DFT results

r²SCAN+D4 gives Sb2S3 (R-3m) a net spin moment of 0.00 Bohr magnetons per atom.
DFT-r2SCAN predicts that In2AsSe (P4/mmm) has a net spin moment of 0.00 Bohr magnetons per atom.
DFT-HSE06 gives Ti5O7N2 (C2/m) an atomic volume of 11.3 Å³/atom.
DFT-r2SCAN predicts that Rh2Pt6P3 (I4_1md) has a bulk elastic modulus of 232 GPa.
r²SCAN+U+rVV10 predicts that LiCuO2 (P-1) has a bulk elastic modulus of 71 GPa.
DFT-r2SCAN predicts that Mg2RuBr6 (P-31m) has a calculated density of 4.31 g/cc, a decomposition energy ΔE_d (compound minus competing phases) of 43 meV per atom and an atomisation energy per atom of 3.20 eV per atom.
r²SCAN+rVV10 gives the (10-14) surface of CaMgS2 (R-3m) an E_vac − E_VBM of 5.29 eV.
r²SCAN+rVV10 gives trigonal BaSi2 (P-3m1) a net spin moment of 0.00 Bohr magnetons per atom.
DFT-r2SCAN gives HfTa3Ge4Sb3Te (P4mm) a shear modulus μ of 80 GPa and a tensile modulus of 198 GPa.
r²SCAN+rVV10 predicts that Li2SrGeTe4 (I-42m) has a bulk elastic modulus of 30 GPa.
r²SCAN+rVV10 gives BiSi3Te6 (C2/m) a bulk elastic modulus of 19 GPa.
the study of doping limits (r²SCAN, against HSE06's band edges) gives SrPdO3 (Pnma) an E_F − E_V at the p-type doping limit of 0.65 eV and an E_C − E_F at the n-type doping limit of -0.75 eV.
GW (G0W0 from r²SCAN) predicts that defect chalcopyrite cadmium aluminum selenide (I-4) has a calculated bandgap energy of 3.71 eV. As measured, CdAl2Se4 (I-4) has a band gap of 3.08 eV (13 K, optical energy gap).
r²SCAN+rVV10 gives TaIr2AlSb2 (I-42d) a calculated bandgap energy of 0.00 eV.
r²SCAN+rVV10 predicts that Pb8Tb18NiI18 (P-3m1) has a calculated density of 7.25 g/cc, a decomposition energy ΔE_d (compound minus competing phases) of 23 meV per atom and a total density of states (TDOS) at E_F of 0.18 per eV per atom.
r²SCAN+rVV10 predicts that Mg4In4SiTe12 (I-4) has a calculated density of 4.90 g/cc, a decomposition energy ΔE_d (compound minus competing phases) of 32 meV per atom and an atomisation energy per atom of 3.10 eV per atom.